Simulation summary

Calculations on a 2D slab of orthorhombic stannous selenide (space group No. 62) (3L) with r2SCAN+rVV10 yield a calculated band gap Eg of 1.06 eV. Measurements on SnSe (alpha phase monolayer, staggered black-phosphorus type, Pnma) find a band gap of 2.12 eV (monolayer, film, 4.2 K, scanning tunneling spectroscopy).
With DFT-PBEsol, we obtain for TiNiAl₅ (space group No. 8) an average volume per atom of 15.1 A^3/atom.
Calculations on a (110)-oriented surface of NiBiO₄ (space group No. 109) (slab thickness = 9.5 Å) with DFT (r2SCAN) yield a surface energy σ of 0.85 J/m².
Calculations on lithium on the copper site (next to 8 Al, 1 Cu and 5 Ir) in Ir₂Ni₃Cu₃Al₈ (space group No. 99) (1 out of 6) with DFT (r2SCAN) yield an a of 4.140 Å, a c-axis lattice parameter of 11.86 Å, an avg. dopant–NN distance (14 neighbors) of 2.747 Å and a per-atom volume change ΔV/V0 of 0.164 %.
With rVV10, we obtain for P substituting for Te (site 3 of 3) in SnPt3S5Te3 (space group P1) (1 in 6) a DOS within ~0.4 eV of EF of 0.290 states/eV per atom.
With SCAN+rVV10, we obtain for Co2IrNi3GeSi5 (space group Pmm2) a DOS within ~0.4 eV of EF of 0.313 states/eV per atom, a degree of spin polarisation around EF of -18.76 % and a largest local spin magnetic moment μ_spin of 0.704 μ_B.
Calculations on PdAu₂Sn₂Sb₂ (space group No. 12) with DFT-PBEsol yield an average volume per atom of 22.8 A^3/atom.
Calculations on the (110) surface of TiNi2Al (space group Fm-3m) (4.1 Å film) with DFT-PBEsol yield a surface energy σ of 2.06 J/m².